DFT results

compound  symmetry  case  theory  remark  result  experiment
tetragonal ordered RbK0.25Na0.25Li0.5Te  #121  -  WC  -  computed min. direct gap 2.130 eV  -
monoclinic ordered SnSe0.5Te0.5  #8  -  B3LYP  -  computed min. direct gap 1.624 eV  -
orthorhombic HfGe2SiO8  #59  -  DFT-HSE06  -  computed min. direct gap 3.954 eV; median energy of optical excitations 12.55 eV  -
monoclinic BiAs7S12  #6  -0.8% (010) biaxial strain  rVV10  -  computed min. direct gap 0.916 eV  -
monoclinic HfSnS4  #12  -  LAK  -  computed min. direct gap 1.444 eV  -
monoclinic Ag3P11  #8  under 3 GPa  DFT (LDA)  -  computed min. direct gap 1.115 eV  -
triclinic ordered Ge2Si2H3Cl5  #2  -  DFT (LDA)  -  computed min. direct gap 3.935 eV  -
GaAl5P4As2  Cm  -2% biaxial strain in the (001) plane  DFT-r2SCAN  -  computed min. direct gap 1.991 eV  -
orthorhombic ordered Li4Sn0.5Ge0.5O4  #38  strained +4.5% in shear between [010] and [001]  PBEsol+D3(BJ)  -  computed min. direct gap 3.239 eV  -
tetragonal Ag3PO4 (silver phosphate)  #121  -  r2SCANh  -  computed min. direct gap 1.963 eV  -
Ag2Al2S3Te  C2  -  DFT-HSE06  -  computed min. direct gap 2.656 eV  -
monoclinic ordered GeTe0.5S1.5  #5  under uniaxial strain of -0.5% in the [010] direction  DFT-HSE06  -  computed min. direct gap 2.759 eV; median energy of optical excitations 6.157 eV  -
trigonal CsScCdF6  #149  -  DFT-PBEsol  -  computed min. direct gap 5.162 eV  -
Hg3Zn2S5  Cm  -  DFT-HSE06  -  computed min. direct gap 1.291 eV  -
Sb3Cl14Br  I4/m  on the lattice of P3Cl14Br  DFT-HSE06  -  computed min. direct gap 1.602 eV  -
monoclinic MgCd2Te3  #8  at the lattice parameters of MgZn2Te3  DFT-HSE06  -  computed min. direct gap 2.670 eV  -
monoclinic ZrPt2Se6  #12  +2.4% (001) biaxial strain  PBEsol0  -  computed min. direct gap 1.802 eV  -
trigonal Li2CdSTe  #156  +4.5% (0001) biaxial strain  DFT-HSE06  -  computed min. direct gap 2.423 eV; ΔE vs. the undeformed cell 18.02 meV per atom; mean in-plane stress (negative in compression) 2.779 GPa  -
Al8As3Sb5  R3m  R3m order with 38% unlike pairs  DFT-HSE06  -  computed min. direct gap 1.115 eV; total energy minus that of the R3m configuration in which 25% of pairs are unlike 1.041 meV per atom  -
monoclinic ordered Sn0.5Ge0.5O  #7  +1% (010) biaxial strain  DFT-HSE06  -  computed min. direct gap 2.666 eV; median energy of optical excitations 5.583 eV  -
monoclinic C5H5Br5  #14  -  v2-sregTM  -  computed min. direct gap 3.790 eV  -
tetragonal B4NPAs2  #115  -  N12-SX  -  computed min. direct gap 1.272 eV; median energy of optical excitations 7.343 eV  -
Li2SnF6  P321  -1% biaxial strain in the (10-10) plane  r2SCAN+D3(BJ)-ATM  doubtful: the cell may not be fully relaxed  computed min. direct gap 6.492 eV  -
tetragonal ordered Mg0.25Cd0.75S  #121  -  CAM-B3LYP  -  computed min. direct gap 5.293 eV  -
triclinic C30H12O4  #2  under 8 GPa  DSH  -  computed min. direct gap 1.993 eV  C30H12O4 (P-1): optical gap = 2.2 eV (film, UV-vis absorption onset)
monoclinic ordered Sr2Mg0.5Zn0.5Sb2  #8  +1.5% (001) biaxial strain  GW (G0W0 from PBEsol)  -  computed min. direct gap 1.167 eV  -
SbSe2  C2/m  -  GW (G0W0 from r2SCAN)  -  computed min. direct gap 1.415 eV  -
monoclinic In3Al3As4P2  #8  under 1.5 GPa  GW (G0W0 from r2SCAN)  -  computed min. direct gap 1.845 eV  -
tetragonal In4GeSb2Se  #121  -  PBE0  -  computed min. direct gap 0.760 eV  -
BeHg3S4  I-42m  -  DFT-r2SCAN  -  computed min. direct gap 0.791 eV  -
rhombohedral PbCO3 (lead carbonate)  #155  -  MGGAC  -  computed min. direct gap 4.176 eV  PbCO3 (Pnma): band gap = 4.4 eV
tetragonal SbOCl (antimony oxychloride)  #129  at the lattice parameters of SbOBr  r2SCAN+D3(BJ)  -  computed min. direct gap 3.200 eV  -